Simulation summary

rhombohedral ZrNbC2 (space group #166) was studied in the RPA on the volume (on r2SCAN's orbitals), where its RPA atomic volume equals 11.95 Å³/atom.
Experiment gives AgAlS2 (P3m1) a volume of 18.14 Å³/atom (diffraction). Within the RPA on the volume (on r2SCAN's orbitals), AgAlS2 (space group P3m1) is found to have a RPA atomic volume of 18.30 Å³/atom.
orthorhombic NbFeB3 (space group #63) was studied in the RPA on the volume (on r2SCAN's orbitals), where its RPA atomic volume equals 8.81 Å³/atom.